NbCr₂Ta₃C₆ (space group P3)
functional: DFT-PBE
volume: 11 Å³/atom

Cd₂SeTe (space group P4̄m2)
functional: Stillinger-Weber (force field)
bulk modulus: 47 GPa

W2MoSi6 (space group C222), +1.6% biaxial strain in the (100) plane
functional: r2SCANh
calculated band gap: 0.4 eV

GeSSe, atomically thin sheet
functional: DFT-PBEsol
remark: doubtful
ionization potential: 5.6 eV

NaCl-type lanthanum bismuthide
functional: r2SCAN+D4
bulk modulus: 52 GPa
experiment: bulk modulus 52 GPa (rock salt (B1), powder, high-pressure synchrotron XRD)

Ga2TeSe (space group P-6m2)
functional: PBE+D3(BJ)
lowest optical phonon at the zone centre (negative if imaginary): 18.98 cm⁻¹

GdLuO3 (space group P3m1)
functional: MACE-MPA-0 (machine-learned potential)
shear modulus (Hill average): 36.64 GPa
Young's modulus (Hill average): 101.7 GPa
elastic constant C11: 251.4 GPa
elastic constant C12: 154.4 GPa
elastic constant C13: 101.5 GPa
elastic constant C33: 187.1 GPa

thenardite (sodium sulphate)
functional: DFT (LDA)
volume: 12 Å³/atom
experiment: volume 12.67 Å³/atom (diffraction)

Cu₂ClI (space group Amm2)
functional: rev-vdW-DF2
calculated band gap: 0.0 eV

RbCaBr₂I (space group Pmma), uniaxial strain ∥ [001]: +1.2%
functional: DFT (LDA)
remark: doubtful
hole mass (harmonic mean over directions): 1.025 m_e

HfTiTe₄, atomically thin sheet
functional: DFT-PBEsol
density of states within about 0.2 eV of the Fermi level: 0.402 states/eV per atom
mean in-plane Young's modulus of the sheet: 44.21 N/m

2H-SnS2 (space group P-3m1), +0.5% biaxial strain in the (0001) plane
functional: PBE+D3(BJ)
lowest optical phonon at the zone centre (negative if imaginary): 198.4 cm⁻¹

chromium(III) telluride (Cr₂Te₃) (space group R3̄)
functional: DFT-PBEsol
remark: doubtful: it includes the strain energy of another functional's geometry
formation energy: -0.1 eV/atom

Rh3Pb2S2 (space group R-3m), +2% biaxial strain in the (0001) plane
functional: DFT-PBEsol
volume: 19 Å³/atom

GdScFe₄ (space group F4̄3m)
functional: SevenNet-0 (machine-learned potential)
lowest optical phonon at the zone centre (negative if imaginary): 112.8 cm⁻¹

B2 ruthenium aluminide (space group Pm3̄m), (001) biaxial strain, ε = +1.5%
functional: DFT-PBE
lowest optical phonon at the zone centre (negative if imaginary): 297.4 cm⁻¹

B₂PN (space group P4̄m2)
functional: PBE+D3
remark: without LO-TO splitting
highest zone-center phonon: 914 cm-1

Ti2AlS4 (space group Fd-3m), at 9 GPa
functional: GFN1-xTB (tight binding)
density of states within about 0.4 eV of the Fermi level: 1.737 states/eV per atom

Sc4Al3N7 (space group R3m)
functional: SCAN
remark: doubtful: it includes the strain energy of another functional's geometry
formation energy: -1.8 eV/atom

RhCu (space group Pmma)
functional: DFT-PBEsol
density of states within about 0.2 eV of the Fermi level: 1.334 states/eV per atom
mean Fermi velocity: 2.505 10⁵ m/s
spin polarisation near the Fermi level: -8.91 %
largest spin moment on one atom: 0.608 μB

orthorhombic BTO, biaxially strained by +2.4% in the (001) plane, cell otherwise fixed
functional: DFT-PBEsol
lowest optical phonon at the zone centre (negative if imaginary): -212.9 cm⁻¹
mean electronic relative permittivity: 5.806
long-wavelength refractive index (mean over directions): 2.410
experiment: unstrained BaTiO3 (P4mm): electronic permittivity 5.4; unstrained BaTiO3 (orthorhombic, Amm2): refractive index 2.395 (at 589 nm, least principal value)

WMoGe₂Si₂ (space group Cm), (010) biaxial strain, ε = -1%
functional: SevenNet-l3i5 (machine-learned potential)
volume: 14 Å³/atom

ZnHfO₃ (space group R3c)
functional: SevenNet-l3i5 (machine-learned potential)
shear modulus (Hill average): 72.45 GPa
Young's modulus (Hill average): 186.5 GPa
elastic constant C11: 267.0 GPa
elastic constant C12: 111.1 GPa
elastic constant C13: 92.53 GPa
elastic constant C33: 205.0 GPa

SnSe (space group P63/mmc)
functional: DFT-r2SCAN
density of states within about 0.2 eV of the Fermi level: 0.174 states/eV per atom
mean Fermi velocity: 6.396 10⁵ m/s